Formula & Space group & System & observed & Functional & Remark & Atomic volume [Å^3/atom] \\
\hline
AlIr2Cu21 & P2/m & - & - & PET-OMat-S (machine-learned potential) & - & 12.2 \\
Co$_6$UGe$_6$ & P6/mmm, #191 & +0.8% strain applied along the [11$\bar{2}$0] axis & - & DFT (PBEsol) & - & 13.2 \\
SnSi4 & I-4m2 & +1% biaxial strain in the (001) plane & - & r2SCAN meta-GGA & - & 23.0 \\
BN (boron nitride) & F$\bar{4}$3m, #216 & ε$_{biax}$ = +2% in the (111) plane & unstrained BN (F-43m): volume 5.91 Å³/atom (diffraction) & DFT (PBEsol) & - & 6.1 \\
Cu$_3$K$_2$RbAs$_2$ & R$\bar{3}$m, #166 & - & - & DFT (PBEsol) & - & 24.2 \\
Rb2ZrI3Br3 & R-3m & at 1 GPa & - & HSE06 hybrid DFT & - & 38.0 \\
Hf4Mo & Fmmm & - & - & DFT (PBEsol) & - & 20.0 \\
MnIr2Zn & Fm-3m & - & - & r2SCAN meta-GGA & not the ground state & 13.6 \\
Pt$_3$Fe$_4$Mn & Pm, #6 & ε$_{biax}$ = -2% in the (001) plane & - & SevenNet-0 (machine-learned potential) & - & 12.7 \\
LiNbRuSi & F-43m & - & - & r²SCAN0 & - & 13.3 \\
BiCoO$_3$ & Pm$\bar{3}$m, #221 & - & - & PET-OMat-S (machine-learned potential) & - & 11.0 \\
Cu$_4$Co$_3$Ti$_3$ & P3m1, #156 & - & - & PET-OMat-S (machine-learned potential) & - & 12.9 \\
Ga$_3$In$_3$PAs$_5$ & R3, #146 & +1% strain applied along the [0001] axis & - & r2SCAN meta-GGA & - & 25.3 \\
Ni$_7$CoSi$_2$Ge$_2$ & Pm, #6 & at p = 15 GPa & - & r2SCAN meta-GGA & - & 10.4 \\
Cu$_4$Y$_2$As$_5$ & I4/mmm, #139 & - & - & r²SCAN+SOC & - & 17.8 \\
Au2CuIn & P4/mmm & - & - & MACE-MPA-0 (machine-learned potential) & - & 17.5 \\
Zr$_2$Ti$_2$Se$_7$Te & Pm, #6 & - & - & rev-vdW-DF2 & - & 24.0 \\
ScRhGaAl4 & P4/mmm & - & - & DFT-LDA & - & 16.2 \\
HgZnSSe & P3m1, #156 & ε$_{biax}$ = -4.5% in the (10$\bar{1}$0) plane & - & vdW-DF-C09 & - & 22.9 \\
MgMnCu4Zn2 & P4/mmm & - & - & vdW-DF2 & - & 14.7 \\
beta-zirconium monosilicide & - & - & volume 17.49 Å³/atom (diffraction) & r²SCAN-L & - & 17.6 \\
Fe3GaN & Cmcm & - & - & DFT (PBEsol) & - & 10.2 \\
C$_3$H$_5$AuIN & P2$_1$/m, #11 & - & - & r²SCAN+D3(BJ) & - & 14.5 \\
PtTi$_3$ & Pm$\bar{3}$n, #223 & - & volume 15.91 Å³/atom (diffraction) & MEAM (force field) & - & 16.5 \\
Pt$_3$NiMgS$_5$O$_3$ & Cm, #8 & - & - & DFT (PBEsol) & - & 16.6 \\
Al$_3$Ru$_4$Ti & Cmmm, #65 & - & - & r2SCAN meta-GGA & - & 13.6 \\
Fe$_2$Ni$_5$Mn & I4/mmm, #139 & - & - & MEAM (force field) & - & 11.4 \\
C$_6$H$_4$S$_4$ & P$\bar{1}$, #2 & - & volume 14.46 Å³/atom (100 K, diffraction) & PET-OMat-S+D3(BJ) (machine-learned potential) & - & 14.1 \\
orthorhombic barium silicide & - & - & volume 29.03 Å³/atom (diffraction) & DFT (PBEsol) & - & 27.7 \\
C$_7$H$_3$F$_2$As & P2$_1$/m, #11 & - & - & rVV10 & - & 13.1 \\
Hf$_3$Si$_3$N$_8$ & C2, #5 & - & - & r2SCAN meta-GGA & - & 11.6 \\
Mn$_6$BSi$_2$ & P$\bar{6}$2m, #189 & magnetic ordering: ferromagnetic & - & rMS-RPBEl & - & 11.7 \\